Calculations on HfNb₃O₈ in Immm with GGA-PBE (remark: doubtful: it includes the strain energy of another functional's geometry) yield a heat of formation of -2.7 eV/atom.

Experiment gives MgZn2 (P63/mmc) a formation enthalpy of -32.7 kJ/mol, or -0.113 eV/atom (298 K, tin solution calorimetry). Calculations on MgZn₂ in C2/c with revTPSS (remark: doubtful: it includes the strain energy of another functional's geometry) yield a heat of formation of 0.0 eV/atom.

With PBE+U, we obtain for In2Al2V2O9 in Pbam a heat of formation of -2.5 eV/atom.

Calculations on As₂ScV in R3̄m with revPBE (remark: doubtful: it includes the strain energy of another functional's geometry) yield a heat of formation of -0.8 eV/atom.

Calculations on CaLaO₄V in Aem2 with PBE+U yield a heat of formation of -3.3 eV/atom.

With GGA-PBEsol, we obtain for ordered GaAs₀.₅Sb₀.₅ in Pmm2 a heat of formation of -0.2 eV/atom.

Calculations on GaSnY in P6̄2m with WC (remark: doubtful: it includes the strain energy of another functional's geometry) yield a heat of formation of -0.6 eV/atom.

With PET-OMat-S (machine-learned potential), we obtain for Cl₃Mn₃N in Pm3̄m a heat of formation of -0.4 eV/atom.

With r²SCAN, we obtain for CoIrSi₂ in Pmc2₁ (remark: doubtful: it includes the strain energy of another functional's geometry) a heat of formation of -0.6 eV/atom.

With DFT-LDA, we obtain for Cd5ZnS3Se3 in P3m1 a heat of formation of -0.6 eV/atom.

Calculations on GaSbSe₃ in Immm with GGA-PBE yield a heat of formation of -0.2 eV/atom.

With AM05, we obtain for Br₂CaIK in Pmma a heat of formation of -2.0 eV/atom.

Calculations on Hg₄S₅Sr in R3̄m with PET-OMAD-S (machine-learned potential) yield a heat of formation of -0.5 eV/atom.

Calculations on ordered Mg₀.₃₇₅Cd₀.₃₇₅Zn₀.₂₅S in C2/m with r²SCAN yield a heat of formation of -1.0 eV/atom.

Calculations on O₈Si₃Zr in R3m with revPBE yield a heat of formation of -2.7 eV/atom.

Calculations on Nb3Bi in Pm-3n with PET-OMAD-S (machine-learned potential) yield a heat of formation of 0.0 eV/atom.

Calculations on CdSc2SnO6 in P-6m2 with r²SCAN yield a heat of formation of -2.5 eV/atom.

In experiments on NaBF4 (Cmcm), the formation enthalpy is -1844.7 kJ/mol (298 K). Calculations on orthorhombic sodium tetrafluoroborate with SevenNet-0+D3(BJ) (machine-learned potential) yield a heat of formation of -2.9 eV/atom.

With DFT-LDA, we obtain for S₂Se₂SnZr in Pm a heat of formation of -0.9 eV/atom.

Calculations on BIn₂Sb₃ in Imm2 with GGA-PBEsol yield a heat of formation of 0.2 eV/atom.

Calculations on NbNi₄ in I4/m with PBE+D2 (remark: doubtful: it includes the strain energy of another functional's geometry) yield a heat of formation of -0.2 eV/atom.

Calculations on AlBN₂ in P6̄m2 with vdW-DF2 yield a heat of formation of -0.8 eV/atom.

Experiment gives HfO2 (phase not stated) a formation enthalpy of -1113 kJ/mol (298 K). With r²SCAN, we obtain for anatase HfO2 in I41/amd (remark: doubtful: it includes the strain energy of another functional's geometry) a heat of formation of -3.8 eV/atom.

With RPBE, we obtain for ordered CsHf₀.₅Zr₀.₅Br₃ in P3̄m1 a heat of formation of -1.6 eV/atom.

Calculations on Zn2AsBr in R-3m with GGA-PBE yield a heat of formation of -0.3 eV/atom.

With PET-OMat-S (machine-learned potential), we obtain for CoMn in C2/m a heat of formation of 0.1 eV/atom.

Measurements on SnO2 (P42/mnm) find a formation enthalpy of -579 kJ/mol (298 K). Calculations on tin dioxide in I4̄ with MACE-MPA-0 (machine-learned potential) yield a heat of formation of -1.5 eV/atom.

Calculations on cubic cesium lead fluoride with r2SCAN+D3(BJ) (remark: doubtful: it includes the strain energy of another functional's geometry) yield a heat of formation of -2.7 eV/atom.

Calculations on ordered GeS₀.₂₅Se₀.₅Te₀.₂₅ in Pm with DFT-LDA (remark: doubtful: it includes the strain energy of another functional's geometry) yield a heat of formation of -0.2 eV/atom.

Calculations on ZrGeO4 in Cmmm with GGA-PBE yield a heat of formation of -2.4 eV/atom.

Calculations on ordered Ge₀.₅Si₀.₅O₂ in I4̄m2 with r²SCAN (remark: doubtful: it includes the strain energy of another functional's geometry) yield a heat of formation of -2.3 eV/atom.

Calculations on As₂In₆P₃Sb in P3m1 with GGA-PBEsol yield a heat of formation of -0.1 eV/atom.